First-principles data

## Sc$_3$Co$_2$Ga (P4/mmm, no. 123), ferromagnetic configuration
GGA-PBEsol results
cell length a: 3.137 Å
cell parameter along the c axis: 9.653 Å
mass per unit volume: 5.637 g/cm3
average nearest-neighbour interatomic distance: 2.697 Å

## Li$_5$BiO$_5$ (C2/m, no. 12)
HSE06 hybrid DFT results
cell length a: 9.845 Å
b-axis length: 4.175 Å
cell parameter along the c axis: 5.933 Å
mass per unit volume: 4.677 g/cm3
average nearest-neighbour interatomic distance: 1.977 Å
conventional unit-cell parameter β: 109.5 °

## C$_6$H$_3$F$_3$ (C2/c, no. 15), at p = 1 GPa
HSE06+D3 results
cell length a: 7.889 Å
b-axis length: 10.69 Å
cell parameter along the c axis: 6.943 Å
mass per unit volume: 1.784 g/cm3
average nearest-neighbour interatomic distance: 1.210 Å
shortest bond length from H to its first coordination sphere: 1.078 Å
experiment: C6H3F3 (C2/c): a = 7.424, b = 11.59, c = 7.047 Å (single crystal, 233 K, single-crystal X-ray diffraction, on the paper's own axes)

## Ba$_2$HfSe$_4$ (P2$_1$/m, no. 11)
HSE06 hybrid DFT results
cell length a: 7.468 Å
b-axis length: 7.301 Å
cell parameter along the c axis: 9.165 Å
mass per unit volume: 5.391 g/cm3
average nearest-neighbour interatomic distance: 2.712 Å
conventional unit-cell parameter β: 108.6 °

## Zr$_2$Sn$_2$S$_5$Se$_3$ (P3m1, no. 156), at p = 2 GPa
HSE06+D3 results
cell length a: 3.671 Å
cell parameter along the c axis: 23.32 Å
mass per unit volume: 4.987 g/cm3
average nearest-neighbour interatomic distance: 2.579 Å

## zinc-blende mercury selenide
r2SCAN meta-GGA results
cell length a: 6.193 Å
mass per unit volume: 7.817 g/cm3
average nearest-neighbour interatomic distance: 2.682 Å
shortest bond length from Hg to its first coordination sphere: 2.682 Å
d$_{max}$ from Hg to its first coordination shell: 2.682 Å
experiment: a = 6.085 Å (tiemannite, synthetic, X-ray diffraction), density = 8.26 g/cm³ (cubic)

## Pd6AuCu (P4/mmm), -2.4% uniaxial strain along [001]
r2SCAN meta-GGA results
cell length a: 3.947 Å
cell parameter along the c axis: 7.595 Å
mass per unit volume: 12.62 g/cm3
average nearest-neighbour interatomic distance: 2.709 Å
shortest bond length from Cu to its first coordination sphere: 2.682 Å
d$_{max}$ from Cu to its first coordination shell: 2.791 Å

## PtCu$_6$In (P$\bar{6}$m2, no. 187)
r2SCAN meta-GGA results
cell length a: 5.306 Å
cell parameter along the c axis: 4.303 Å
mass per unit volume: 10.94 g/cm3
average nearest-neighbour interatomic distance: 2.585 Å

## copper pyroarsenate (Cu$_2$As$_2$O$_7$) (C2/m, no. 12), [001] axis strained uniaxially by -1.6%
r2SCAN meta-GGA results
cell length a: 7.198 Å
b-axis length: 8.290 Å
cell parameter along the c axis: 4.827 Å
mass per unit volume: 4.786 g/cm3
average nearest-neighbour interatomic distance: 1.728 Å
shortest bond length from Cu to its first coordination sphere: 1.921 Å
experiment: unstrained Cu2As2O7 (monoclinic): density = 4.67 g/cm³

## Mn3FeCoGe3 (P6322)
GGA-PBEsol results
cell length a: 6.944 Å
cell parameter along the c axis: 4.810 Å
mass per unit volume: 8.225 g/cm3
average nearest-neighbour interatomic distance: 2.406 Å

## CS2 (P42/mnm)
HSE06+D3 results
cell length a: 5.439 Å
cell parameter along the c axis: 6.293 Å
mass per unit volume: 1.358 g/cm3
average nearest-neighbour interatomic distance: 1.541 Å
experiment: CS2 (phase not stated): density = 1.5539 g/cm³ (157.5 K)

## HoNi9Si2 (I4_1/amd)
GGA-PBE results
cell length a: 9.743 Å
cell parameter along the c axis: 6.142 Å

## SrPbMo$_2$O$_8$ (I$\bar{4}$, no. 82), [001] axis strained uniaxially by +1.6%
HSE06 hybrid DFT results
cell length a: 5.426 Å
cell parameter along the c axis: 12.30 Å
mass per unit volume: 5.638 g/cm3
average nearest-neighbour interatomic distance: 1.910 Å
shortest bond length from Pb to its first coordination sphere: 2.647 Å
d$_{max}$ from Pb to its first coordination shell: 2.652 Å

## WAs (Cmcm, no. 63)
r2SCAN meta-GGA results
cell length a: 3.264 Å
b-axis length: 9.012 Å
cell parameter along the c axis: 12.94 Å
mass per unit volume: 13.55 g/cm3
average nearest-neighbour interatomic distance: 2.574 Å
shortest bond length from As to its first coordination sphere: 2.543 Å

## MgPtSi (Pnma)
r2SCAN meta-GGA results
cell length a: 6.519 Å
b-axis length: 4.066 Å
cell parameter along the c axis: 7.224 Å
mass per unit volume: 8.584 g/cm3
average nearest-neighbour interatomic distance: 2.536 Å
experiment: a = 6.532, b = 4.101, c = 7.175 Å (orthorhombic TiNiSi-type, 300 K, Pnma setting, powder XRD, on the paper's own axes)

## Sn$_3$PbO$_8$ (Pm, no. 6), under biaxial strain of +2% in the (001) plane
r2SCAN meta-GGA results
cell length a: 5.551 Å
b-axis length: 3.443 Å
cell parameter along the c axis: 7.709 Å
mass per unit volume: 7.791 g/cm3
average nearest-neighbour interatomic distance: 2.119 Å
shortest bond length from Sn to its first coordination sphere: 2.093 Å